Calculated properties

At the GGA-PBEsol level, BeAg₂GeS₄ (I4̄, No. 82) shows a K0 of 76 GPa.

According to PBEsol+U, HfZrCo₂As₂ (P4̄m2, No. 115) (in the unit cell of HfZrIr₂As₂) has a lowest zone-centre optic mode frequency (negative when imaginary) of 94.45 cm⁻¹.

According to r²SCAN, Na2CdPbO4 (I-42m) has a ΔHf of -1.29 eV/atom.

At the vdW-DF3-opt2 level, Sr₂Ca₄GeO₈ (I4/mmm, No. 139) shows a mixing enthalpy with respect to Fm3̄m Ca₆GeO₈ and Fm3̄m Sr₆GeO₈ of 36.66 meV atom⁻¹.

At the WC level, MgTa₂Se₆ (Imm2, No. 44) shows a ΔHf of -0.63 eV/atom.

According to r²SCAN, B2 VRu has an a of 2.990 Å, a ρ_calc of 9.441 g/cm^3, an average nearest-neighbor distance of 2.590 Å and a mean interatomic distance between vanadium and its 8 nearest neighbouring atoms of 2.590 Å. Experiment gives VRu (Pm-3m) a = 3 Å (diffraction).

According to MACE-MPA-0 (machine-learned potential), MgLaYAl (F4̄3m, No. 216) has a ΔHf of -0.28 eV/atom.

According to DFT-LDA, BeOsGe (I4mm) has a ΔHf of -0.21 eV/atom.

At the GGA-PBEsol level, Li₄AgAu₃Te₄ (C2/m, No. 12) (remark: without LO-TO splitting) shows a highest phonon wavenumber at q = 0 (without LO–TO splitting) of 301 cm⁻¹.

At the PET-OMat-S+D3(BJ) (machine-learned potential) level, Al₃PAs₂ (P3m1, No. 156) (+2.4% (0001) biaxial strain) shows a V/N of 22.7 A^3/atom.

At the HISS level, WRu₃Co₂ (P6̄m2, No. 187) (remark: doubtful) shows a V/N of 13.9 A^3/atom.

According to GGA-PBEsol, LaSnO (P4/nmm, No. 129) (remark: doubtful) has an electronic DOS in a window of about ±0.4 eV centered on the Fermi energy of 0.311 states/eV per atom.

At the r²SCAN level, Mn₂FeIn (P4/mmm, No. 123) (remark: doubtful: it relaxed to a cell whose proportions differ from the given one's by over 8%; without LO-TO splitting) shows a highest phonon wavenumber at q = 0 (without LO–TO splitting) of 234 cm⁻¹.

According to AM05, Hf₂N₂Se (P3̄m1, No. 164) has a calculated min. direct gap of 1.756 eV.

At the HSE03 level, HfTiMnAu (P4mm, No. 99) (remark: without LO-TO splitting) shows a highest phonon wavenumber at q = 0 (without LO–TO splitting) of 307 cm⁻¹.

At the PET-MAD-S 1.6 (machine-learned potential) level, RbNaS (P4/nmm, No. 129) (+1% axial strain in the [001] direction) shows an energy relative to the unstrained structure of 0.202 meV atom⁻¹ and an applied uniaxial stress (σ > 0 for tension) of 0.234 GPa.